Calculated properties

Q: What does WC give for NaLi$_{2}$BrI$_{2}$ (space group I4/mmm) (at 4 GPa)?
A: The computed minimum direct energy gap is 4.360 eV.

Task: estimate the WC result for MnRu$_{3}$Ga$_{2}$ (space group P$\bar{3}$m1) (on the lattice of MnNi3Ga2).
Answer: D(E) averaged from about 0.2 eV below to about 0.2 eV above E$_{F}$ 0.527 states/eV per atom, spin polarisation near the Fermi level 14.52 % and largest atomic spin magnetic moment 2.373 μB

Q: What does PET-OMAD-S (machine-learned potential) give for CuGeSb (space group P2$_{1}$3)?
A: The modulus of rigidity (Hill average) is 12.83 GPa, the aggregate Young's modulus Y (VRH) is 36.62 GPa, the stiffness matrix element C11 is 105.7 GPa, the stiffness matrix element C12 is 73.35 GPa, the stiffness matrix element C44 is 10.98 GPa and the Hill-averaged Poisson ratio is 0.427.

Task: estimate the r²SCAN result for NbWMoFe (space group Imm2).
Answer: magnetization M 0.43 μB per atom

Task: estimate the GGA-PBEsol result for Fe$_{2}$Ni$_{4}$MgHgN$_{2}$ (space group I4/mmm).
Answer: E$_{form}$ -0.14 eV per atom

Q: What does r²SCAN0 give for Cd$_{2}$Hg$_{2}$ZnSe$_{5}$ (space group R3m) (-1.2% biaxial strain in the (10-10) plane)?
A: The computed minimum direct energy gap is 1.443 eV, the energy difference ΔE with respect to the unstrained lattice is 2.025 meV per atom and the mean biaxial stress (tension positive) is -0.983 GPa.

Task: estimate the r²SCAN+D3(BJ) result for La$_{4}$Pt$_{4}$I$_{3}$Br (space group Cm).
Answer: volume per atom 31.8 Å³/atom

Task: estimate the rigid-ion Morse (force field) result for Li$_{2}$O (space group Fm$\bar{3}$m) (+4.5% uniaxial strain along [001]) (remark: without LO-TO splitting).
Answer: highest phonon wavenumber at q = 0 (without LO–TO splitting) 553 cm^-1
Experiment gives unstrained Li2O (antifluorite, Fm-3m) a highest zone-centre phonon of 520 cm⁻¹ (powder, Raman spectroscopy).

Q: What does GGA-PBEsol give for BaCaZnP$_{2}$ (space group Cmc2$_{1}$) (remark: without LO-TO splitting)?
A: The highest phonon wavenumber at q = 0 (without LO–TO splitting) is 289 cm^-1.

Task: estimate the LDA result for NiAl2S4 (space group C2/m) (on the lattice of NiGa2S4).
Answer: largest atomic spin magnetic moment 1.083 μB

Q: What does GGA-PBEsol give for Nb$_{4}$GaC$_{2}$P (space group P$\bar{6}$m2)?
A: The room-temperature resistivity is 23.4 μΩ-cm.

Task: estimate the r²SCAN+SOC result for Zr$_{2}$CuAs$_{4}$ (space group P$\bar{4}$m2) (+0.75% biaxial strain in the (001) plane).
Answer: computed bandgap 0.00 eV

Q: What does MEAM (force field) give for B2 NiMn (space group Pm$\bar{3}$m) (+1.5% uniaxial strain along [001])?
A: The lowest Γ-point phonon frequency excluding acoustic modes (imaginary reported as negative) is 309.1 cm^-1.

Task: estimate the AM05 result for VNb (space group Fd-3m) (remark: without LO-TO splitting).
Answer: highest phonon wavenumber at q = 0 (without LO–TO splitting) 242 cm^-1

Task: estimate the vdW-DF-cx result for SrZnSi (space group P6$_{3}$/mmc).
Answer: D(E) averaged from about 0.2 eV below to about 0.2 eV above E$_{F}$ 0.238 states/eV per atom

Q: What does r²SCAN give for Mg$_{2}$RuGa$_{3}$ (space group R$\bar{3}$m) (-2% biaxial strain in the (0001) plane)?
A: The volume per atom is 15.9 Å³/atom.

Task: estimate the MS1 result for Ca$_{2}$La$_{2}$Ag$_{2}$SeS$_{5}$ (space group Cm) (remark: doubtful: it includes the strain energy of another functional's geometry).
Answer: E$_{form}$ -1.65 eV per atom

Q: What does HSE give for NaGaSe$_{2}$ (space group I$\bar{4}$2d)?
A: The E$_{form}$ is -0.99 eV per atom.

Task: estimate the GGA-PBEsol result for AgZnSbO$_{4}$ (space group I$\bar{4}$).
Answer: modulus of rigidity (Hill average) 9.36 GPa, aggregate Young's modulus Y (VRH) 26.57 GPa, stiffness matrix element C11 66.36 GPa, stiffness matrix element C12 53.34 GPa and stiffness matrix element C13 51.88 GPa

Q: What does r²SCAN give for HfZn$_{2}$Ge (space group P4/mmm)?
A: The 300 K lattice-scattering resistivity in the basal plane is 12.04 μΩ-cm, the phonon contribution to the c-axis resistivity at 300 K is 14.88 μΩ-cm, the e-ph coupling constant is 0.452 and the electron mean free path at 300 K is 9.228 nm.

Q: What does r²SCAN give for LaSc3S4 (space group Pm-3m)?
A: The E$_{form}$ is -2.06 eV per atom.

Task: estimate the r²SCAN result for BaSrCa$_{2}$Sb$_{2}$O (space group I4mm) (-2.4% biaxial strain in the (001) plane).
Answer: volume per atom 28.4 Å³/atom

Task: estimate the r²SCAN+SOC result for GaAl2Sb3 (space group Imm2).
Answer: volume per atom 29.3 Å³/atom

Q: What does Stillinger-Weber (force field) give for HgZn$_{4}$SSe$_{4}$ (space group R3m) (-1% biaxial strain in the (10-10) plane) (remark: without LO-TO splitting)?
A: The highest phonon wavenumber at q = 0 (without LO–TO splitting) is 435 cm^-1.

Q: What does SevenNet-0 (machine-learned potential) give for CsKTl2Pb2 (space group P4mm)?
A: The K$_{0}$ is 7 GPa.

Task: estimate the HSE result for Hf$_{4}$PtCu (space group P4/mmm) (remark: without LO-TO splitting).
Answer: highest phonon wavenumber at q = 0 (without LO–TO splitting) 178 cm^-1

Q: What does r²SCAN give for Pb$_{6}$S$_{5}$Se (space group P$\bar{3}$m1)?
A: The E$_{form}$ is -0.69 eV per atom.

Task: estimate the PET-OMat-S (machine-learned potential) result for Hf$_{2}$AlN$_{3}$ (space group Immm).
Answer: lowest Γ-point phonon frequency excluding acoustic modes (imaginary reported as negative) 131.7 cm^-1

Task: estimate the GGA-PBEsol result for Sc$_{6}$Ga$_{2}$N (space group Fm$\bar{3}$m) (+0.5% biaxial strain in the (001) plane).
Answer: D(E) averaged from about 0.2 eV below to about 0.2 eV above E$_{F}$ 0.825 states/eV per atom, energy difference ΔE with respect to the unstrained lattice 0.507 meV per atom and mean biaxial stress (tension positive) 0.803 GPa

Task: estimate the GGA-PBEsol result for Ti$_{3}$Cu$_{2}$ (space group I4/mmm) (on the lattice of Zr3Cu2).
Answer: D(E) averaged from about 0.2 eV below to about 0.2 eV above E$_{F}$ 1.307 states/eV per atom

Task: estimate the r²SCAN result for B$_{4}$N$_{2}$PAs (space group P3m1).
Answer: D(E) averaged from about 0.2 eV below to about 0.2 eV above E$_{F}$ 0.041 states/eV per atom

Task: estimate the r²SCAN result for MgZnS$_{2}$ (space group P3m1) (+3% uniaxial strain along [1-100]).
Answer: energy difference ΔE with respect to the unstrained lattice 4.336 meV per atom and applied uniaxial stress (σ > 0 for tension) 2.222 GPa